MEAM (force field) predicts that MnFeNi6 [P4/mmm] (+2.4% uniaxial strain along [001]) has an average volume per atom of 11.3 A^3/atom. Experiment gives FePt (P4/mmm) a volume of 13.70 Å³/atom (diffraction). EAM (force field) gives FePt [P-6m2, no. 187] an average volume per atom of 12.4 A^3/atom. PBE gives Sc2GaN3 [P-3m1, no. 164] an average volume per atom of 10.9 A^3/atom. LDA predicts that ordered Sc0.8In0.2N [Immm, no. 71] ((010) in-plane biaxial strain of -1.6%) has an average volume per atom of 11.0 A^3/atom. As measured, unstrained LiZnP (F-43m) has a volume of 16.08 Å³/atom (diffraction). PBEsol gives LiZnP [F-43m, no. 216] ((001) in-plane biaxial strain of +2%) an average volume per atom of 15.7 A^3/atom. In experiments on unstrained FeB (Pnma), the volume is 8.23 Å³/atom (300 K, diffraction). PBEsol gives FeB [Pnma, no. 62] (ε_[001] = -1%, uniaxial) an average volume per atom of 7.7 A^3/atom. MACE-MPA-0 (machine-learned potential) gives PbSi4CGe4 [R3m, no. 160] an average volume per atom of 22.6 A^3/atom. Experimentally, HfGeO4 (I41/a) has a volume of 10.34 Å³/atom (diffraction). AM05 gives HfGeO4 [P-4m2, no. 115] an average volume per atom of 10.4 A^3/atom. PBE gives Sn2SSe [R-3m] an average volume per atom of 26.3 A^3/atom. As measured, LiZnPS4 (I-4) has a volume of 20.96 Å³/atom (diffraction). PBEsol gives LiZnPS4 [I-4, no. 82] an average volume per atom of 20.9 A^3/atom. r2SCAN gives LiRhSc2 [Fm-3m, no. 225] an average volume per atom of 17.5 A^3/atom. rVV10 gives Mo4S2Se3Te3 [P3m1, no. 156] an average volume per atom of 22.4 A^3/atom. GFN1-xTB (tight binding) gives SnGe2 [P-6m2, no. 187] an average volume per atom of 26.9 A^3/atom. MACE-MPA-0 (machine-learned potential) predicts that Li6S2HI [C2, no. 5] ((001) in-plane biaxial strain of +3%) has an average volume per atom of 19.0 A^3/atom. PET-OMAD-S (machine-learned potential) gives PbBi [C2/m, no. 12] (ε_[100] = -1%, uniaxial) (remark: doubtful: it relaxed to a cell whose proportions differ from the given one's by over 8%) an average volume per atom of 32.9 A^3/atom. In experiments on Nb (Im-3m), the volume is 17.98 Å³/atom (diffraction). PBE gives body-centered cubic Nb an average volume per atom of 18.2 A^3/atom. In the lab, CdSe (P63mc) shows a volume of 28.05 Å³/atom (diffraction). r2SCAN predicts that wurtzite CdSe [P6_3mc, no. 186] has an average volume per atom of 28.9 A^3/atom. As measured, unstrained TiSi2 (Fddd) has a volume of 14.14 Å³/atom (diffraction). PBE predicts that C54 TiSi2 [Fddd] (+0.75% uniaxial strain along [100]) has an average volume per atom of 14.3 A^3/atom. PET-OMAD-S (machine-learned potential) predicts that K3SbS3 [R3c, no. 161] has an average volume per atom of 28.9 A^3/atom. MACE-MPA-0 (machine-learned potential) predicts that Hf2ZrNbO8 [P-4m2, no. 115] has an average volume per atom of 11.3 A^3/atom. PET-OMat-S+D3(BJ) (machine-learned potential) gives WMoSe2Te2 [P3m1, no. 156] (P = 3 GPa) an average volume per atom of 21.0 A^3/atom. PBEsol gives Ca2BiTaO6 [I4/m] an average volume per atom of 14.1 A^3/atom. Experiment gives In (I4/mmm) a volume of 25.49 Å³/atom (diffraction). PET-OMat-S (machine-learned potential) predicts that bcc In has an average volume per atom of 27.7 A^3/atom. In the lab, La (Fm-3m) at ambient pressure shows a volume of 37.13 Å³/atom (diffraction). SCAN predicts that La [Im-3m] (at 2 GPa) has an average volume per atom of 35.7 A^3/atom.